[r2SCAN+rVV10] trigonal O2Pd [P-3m1, #164]: bulk modulus = 85 GPa
[r2SCAN+U+rVV10] Mn(H2PO4)2·4H2O [P-1]: bulk modulus = 34 GPa
[r2SCAN] hexagonal Co3MgP4Ru3 [P-6m2, #187]: bulk modulus = 208 GPa
[r2SCAN] orthorhombic SiTaTi [Fddd, #70]: bulk modulus = 190 GPa
[r2SCAN] rhombohedral CGeV2 [R3m, #160]: bulk modulus = 201 GPa; vs lab value: CGeV2 (MAX phase, P63/mmc): bulk modulus = 165 GPa
[r2SCAN] Ca2CoCu3Ge4 [P-4m2]: bulk modulus = 85 GPa
[r2SCAN] monoclinic AsLa3O3 [C2/m, #12]: bulk modulus = 88 GPa
[r2SCAN] rhombohedral AgIr2Sc4 [R-3m, #166]: bulk modulus = 120 GPa
[r2SCAN+U] orthorhombic F3MnNa [Pnma, #62]: bulk modulus = 67 GPa
[r2SCAN] orthorhombic InSr12Zn5 [Immm, #71]: bulk modulus = 20 GPa
[r2SCAN] tetragonal Ca12Sr [I4/mmm, #139]: bulk modulus = 16 GPa
[r2SCAN+U] cubic N2NiO6 [Pa-3, #205]: bulk modulus = 55 GPa
[r2SCAN+rVV10] Ca5Te4S [Immm]: bulk modulus = 45 GPa
[r2SCAN+U] Mn3O4 [I41/amd]: bulk modulus = 142 GPa; vs lab value: bulk modulus = 134 GPa (tetragonal spinel, powder, high-pressure XRD)
[r2SCAN+U] cubic CaGa4Mn3O12 [Im-3, #204]: bulk modulus = 206 GPa
[r2SCAN] hexagonal ErGe6Mn6 [P6/mmm, #191]: bulk modulus = 135 GPa
[r2SCAN] monoclinic Ca3Cs2O16S4 [P21/c, #14]: bulk modulus = 33 GPa
[r2SCAN] La4NiS7 [C2/m]: bulk modulus = 64 GPa
[r2SCAN] trigonal CrCs2H6Na [P-3m1, #164]: bulk modulus = 12 GPa
[r2SCAN+U] monoclinic MgMn3O8Ti [C2/m, #12]: bulk modulus = 103 GPa
[r2SCAN] orthorhombic AuY [Cmcm, #63]: bulk modulus = 90 GPa
[r2SCAN] Zn2HfO4 [C2/m]: bulk modulus = 111 GPa
[r2SCAN] rhombohedral NiRu2Sc4Sn [R-3m, #166]: bulk modulus = 122 GPa
[r2SCAN] tetragonal Al2PtRu [P4/mmm, #123]: bulk modulus = 221 GPa